Simulation summary

With PET-MAD-S 1.6+D3(BJ) (machine-learned potential), we obtain for C3H12GaN (R3m) (remark: without LO-TO splitting) a top zone-centre optical mode of 3107 cm⁻¹.
Calculations on Ba2CoB2O6 (R-3m) with MACE-MPA-0 (machine-learned potential) (remark: without LO-TO splitting) yield a top zone-centre optical mode of 1103 cm⁻¹.
Calculations on Fe6Al2O (Fm-3m) with PET-OMat-S (machine-learned potential) (remark: without LO-TO splitting) yield a top zone-centre optical mode of 314 cm⁻¹.
With HSE06, we obtain for La4SbP2Te (P2/m) (remark: without LO-TO splitting) a top zone-centre optical mode of 250 cm⁻¹.
Calculations on Ni3Pd (Imm2) with EAM (force field) (remark: without LO-TO splitting) yield a top zone-centre optical mode of 290 cm⁻¹.
With PET-OMAD-S (machine-learned potential), we obtain for BaSrPt2Pb6 (Amm2) (remark: without LO-TO splitting) a top zone-centre optical mode of 146 cm⁻¹.
Calculations on Mg4Pt2GaSn (P-6m2) with MACE-MPA-0 (machine-learned potential) (remark: without LO-TO splitting) yield a top zone-centre optical mode of 307 cm⁻¹.
In experiments on GaSe0.5S0.5 (alloy, layered hexagonal, P63/mmc), the highest zone-centre phonon is 340 cm⁻¹ (Raman spectroscopy). With PET-OMat-S+D3(BJ) (machine-learned potential), we obtain for Ga2SeS (R3m) (remark: without LO-TO splitting) a top zone-centre optical mode of 328 cm⁻¹.
With PBEsol, we obtain for Pb2HfTiO6 (Fm-3m) (remark: without LO-TO splitting) a top zone-centre optical mode of 831 cm⁻¹.
With PBEsol, we obtain for VAg6In (P4/mmm) (remark: not the ground state; without LO-TO splitting) a top zone-centre optical mode of 190 cm⁻¹.
Calculations on antifluorite Mg2Ge (Fm-3m) with PET-OMat-S (machine-learned potential) (remark: without LO-TO splitting) yield a top zone-centre optical mode of 249 cm⁻¹.
With r2SCAN+D3(BJ), we obtain for C4H12AuN2O6 (C2/c) (on the lattice of C4H12CuN2O6) (remark: without LO-TO splitting) a top zone-centre optical mode of 3444 cm⁻¹.
Calculations on CaAuGe2 (Cmcm) with PET-MAD-S 1.6 (machine-learned potential) (remark: without LO-TO splitting) yield a top zone-centre optical mode of 244 cm⁻¹.
Calculations on Cd2BiSbO6 (R-3) with PET-OMat-S (machine-learned potential) (remark: without LO-TO splitting) yield a top zone-centre optical mode of 617 cm⁻¹.
Calculations on ZrPdSi (P-62m) with SG4 (remark: without LO-TO splitting) yield a top zone-centre optical mode of 367 cm⁻¹.
Calculations on CaZrN2O8 (P-3) with PBEsol (remark: without LO-TO splitting) yield a top zone-centre optical mode of 1157 cm⁻¹.
With PBEsol, we obtain for Ba2Cl3Br (P-3m1) (remark: without LO-TO splitting) a top zone-centre optical mode of 213 cm⁻¹.
With SevenNet-0 (machine-learned potential), we obtain for ScRu2GeSi (I4mm) (remark: without LO-TO splitting) a top zone-centre optical mode of 359 cm⁻¹.
Calculations on K2Li2HfS4 (C2/m) with PET-OMAD-S+D3(BJ) (machine-learned potential) (remark: without LO-TO splitting) yield a top zone-centre optical mode of 500 cm⁻¹.
With EAM (force field), we obtain for Co2Cu3Fe3 (Pm) (remark: without LO-TO splitting) a top zone-centre optical mode of 287 cm⁻¹.
With PET-OMAD-S (machine-learned potential), we obtain for CoPO (P2_13) (remark: without LO-TO splitting) a top zone-centre optical mode of 672 cm⁻¹.
Calculations on MnFe2Ni2Ir7 (Cmm2) with PET-OMat-S (machine-learned potential) (remark: without LO-TO splitting) yield a top zone-centre optical mode of 248 cm⁻¹.
Calculations on MgPdAu6 (I4/mmm) with EAM (force field) (remark: without LO-TO splitting) yield a top zone-centre optical mode of 307 cm⁻¹.
With SevenNet-0 (machine-learned potential), we obtain for Zn5OTe4 (I-4) (remark: without LO-TO splitting) a top zone-centre optical mode of 282 cm⁻¹.
Calculations on Mg3Pb4S7 (R-3m) with PET-MAD-S 1.6 (machine-learned potential) (remark: without LO-TO splitting) yield a top zone-centre optical mode of 329 cm⁻¹.
With PBEsol, we obtain for Ti10Mn8FeCu (I4/mmm) (remark: without LO-TO splitting) a top zone-centre optical mode of 334 cm⁻¹.
In the lab, GaCuS2 (chalcopyrite, I-42d) shows a highest zone-centre phonon of 372 cm⁻¹ (Raman spectroscopy). Calculations on GaCuS2 (R-3m) with MACE-MPA-0+D3(BJ) (machine-learned potential) (remark: without LO-TO splitting) yield a top zone-centre optical mode of 451 cm⁻¹.
With GFN1-xTB (tight binding), we obtain for PbSi4C5 (Cm) (remark: without LO-TO splitting) a top zone-centre optical mode of 838 cm⁻¹.
Calculations on CaYAu2Ga4 (Amm2) with PET-MAD-S 1.6 (machine-learned potential) (remark: without LO-TO splitting) yield a top zone-centre optical mode of 217 cm⁻¹.
Calculations on Y4Ru2NiGa (R-3m) with SevenNet-0 (machine-learned potential) (remark: without LO-TO splitting) yield a top zone-centre optical mode of 171 cm⁻¹.
With PET-OMat-S (machine-learned potential), we obtain for BaAgNiAl5 (Imm2) (remark: without LO-TO splitting) a top zone-centre optical mode of 398 cm⁻¹.
Calculations on TaCoAl (P-62m) with SevenNet-l3i5 (machine-learned potential) (remark: without LO-TO splitting) yield a top zone-centre optical mode of 385 cm⁻¹.